Calculated properties

At the PET-OMat-S+D3(BJ) (machine-learned potential) level, WGaAlO6 [#163] (remark: without LO-TO splitting) shows a highest phonon wavenumber at q = 0 (without LO–TO splitting) of 804 1/cm.
At the MACE-MPA-0 (machine-learned potential) level, Ni3PdFe3Mn [#44] (remark: without LO-TO splitting) shows a highest phonon wavenumber at q = 0 (without LO–TO splitting) of 247 1/cm.
According to PET-OMat-S (machine-learned potential), Ni6Pt2Fe6PdCo [#8] (remark: without LO-TO splitting) has a highest phonon wavenumber at q = 0 (without LO–TO splitting) of 295 1/cm.
According to rigid-ion Morse (force field), willemite-type Zn2GeO4 (uniaxial strain ∥ [0001]: -3%, transverse dimensions constant) (remark: without LO-TO splitting) has a highest phonon wavenumber at q = 0 (without LO–TO splitting) of 913 1/cm. As measured, unstrained Zn2GeO4 (R-3) has a highest zone-centre phonon of 802 cm⁻¹ (micro-Raman).